crystal; space group; experiment; method; cell volume per atom [Å3/atom]
Nd3FeO6; Cmc21; -; r²SCAN+U; 15
HfCo3B2; P6/mmm; volume 10.27 Å³/atom (diffraction); r2SCAN meta-GGA; 10
SiAs4Te8; F-43m; -; r²SCAN+rVV10; 31
LiAuS; Fddd; volume 18.69 Å³/atom (153 K, diffraction); r2SCAN meta-GGA; 19
Ti4SnO10; P42/mnm; -; r²SCAN+rVV10; 11
HfNb3C4; Cmmm; -; r2SCAN meta-GGA; 12
MgPt6Al8; R-3; -; r2SCAN meta-GGA; 16
ThNb2N4; Cmcm; -; r2SCAN meta-GGA; 12
2H-WSe2; -; volume 20.15 Å³/atom (diffraction); r²SCAN+D4; 21
La4Ir2I3; P-3m1; -; r²SCAN+rVV10; 33
Cr3Pd13; I4/mmm; -; r2SCAN meta-GGA; 15
BaSi(PO4)2; C2/m; -; r²SCAN+rVV10; 12